Simulation summary

- Cr3Hf2Ta3C8 [P2/m]: MACE-MPA-0 (machine-learned potential) mean atomic volume 10.4 Å³/atom
- Mg3 Nb2 O8 [C2/m, #12], -1% uniaxial strain along [100]: DFT (r2SCAN) mean atomic volume 11.7 Å³/atom
- Si1 Sn1 [P4122, #91]: DFT-PBEsol mean atomic volume 26.6 Å³/atom
- Ag3 F3 O3 S1 [R3, #146]: DFT-PBEsol (remark: doubtful: it relaxed to a cell whose proportions differ from the given one's by over 8%) mean atomic volume 16.4 Å³/atom
- I1 Mg1 O6 Tl1 [P312, #149]: SevenNet-0 (machine-learned potential) mean atomic volume 12.6 Å³/atom
- As4 Te5 [P21/m, #11], at 1 GPa: HSE06+D3 mean atomic volume 31.1 Å³/atom
- Ba1 Dy1 I1 O6 [P312, #149]: DFT (r2SCAN) (remark: doubtful: the cell isn't fully relaxed) mean atomic volume 16.8 Å³/atom
- As1 Hg1 Sb1 Sr2 [Cmc21, #36], +1% biaxial strain in the (001) plane: hybrid DFT (HSE06) mean atomic volume 31.7 Å³/atom
- C3 Ge1 Si2 [Cm, #8], Cm order with 33% unlike pairs: DFT-PBEsol mean atomic volume 10.9 Å³/atom
- Co2 Y3 Zn1 [P4/mmm, #123]: hybrid DFT (HSE06) (remark: doubtful) mean atomic volume 21.5 Å³/atom
- BeZnSeTe [R3m]: DFT-PBEsol mean atomic volume 22.2 Å³/atom
- Ba2 Ga1 O1 Sr1 [P4/mmm, #123]: hybrid DFT (HSE06) mean atomic volume 30.6 Å³/atom
- SrAgAl3Ga3 [P4mm], -0.5% biaxial strain in the (100) plane: DFT (r2SCAN) mean atomic volume 20.2 Å³/atom
- In1 N1 Sn2 [R3m, #160]: DFT-PBEsol mean atomic volume 20.4 Å³/atom
- In1 S6 Y3 [Cmc21, #36]: DFT-PBEsol mean atomic volume 22.8 Å³/atom
- Al4 Mo3 W2 [P-3m1, #164]: EAM (force field) mean atomic volume 16.4 Å³/atom
- Mg6Si2NF [Fm-3m], +1.6% biaxial strain in the (111) plane: hybrid DFT (HSE06) mean atomic volume 15.8 Å³/atom
- Hg4 Se2 Te5 Zn3 [R3m, #160]: BEEF-vdW mean atomic volume 32.9 Å³/atom
- Co1 Cu1 Fe3 Pd1 [P3m1, #156]: DFT-PBEsol mean atomic volume 11.8 Å³/atom
- Cu2 In1 Rh1 Sc4 [R-3m, #166], at 16 GPa: PET-OMat-S (machine-learned potential) mean atomic volume 16.2 Å³/atom
- Mo1 S4 Sr1 [I41/amd, #141]: DFT-PBEsol mean atomic volume 28.1 Å³/atom
- MoW6Al [R-3m]: DFT (LDA) mean atomic volume 15.3 Å³/atom
- 2H-TaS2 [P63/mmc, #194]: r2SCAN+rVV10 mean atomic volume 19.7 Å³/atom [measured: volume = 19.18 Å³/atom (diffraction)]
- Ni1 Pt3 Te4 [Fmmm, #69], +3% biaxial strain in the (001) plane: MACE-MPA-0 (machine-learned potential) mean atomic volume 27.1 Å³/atom
- NbSBr2 [C2]: HSE06+D3 mean atomic volume 26.8 Å³/atom
- TaNbInC [P-3m1]: MACE-MPA-0 (machine-learned potential) mean atomic volume 16.1 Å³/atom
- Br3 Cs1 Pb1 [Cmcm, #63], +2% uniaxial strain along [100]: DFT-PBEsol mean atomic volume 37.3 Å³/atom [measured: unstrained Br3 Cs1 Pb1 (Pnma): volume = 39.83 Å³/atom (diffraction)]
- Mn2AlB2 MAB phase [Cmmm], -2% uniaxial strain along [001]: hybrid DFT (HSE06) mean atomic volume 8.7 Å³/atom [measured: unstrained Mn2AlB2 (Cmmm): volume = 9.35 Å³/atom (diffraction)]
- As2 B7 N3 Sb2 [P1, #1]: DFT (r2SCAN) mean atomic volume 11.1 Å³/atom
- Co2 Pd3 Ru1 [P3m1, #156]: DFT-PBEsol mean atomic volume 13.1 Å³/atom
- Cd1 Cu4 Hg1 Se4 Sn2 Te4 [Amm2, #38]: DFT (r2SCAN) mean atomic volume 27.4 Å³/atom
- Au3 Zn8 [C2/m, #12]: PET-OMat-S (machine-learned potential) mean atomic volume 15.6 Å³/atom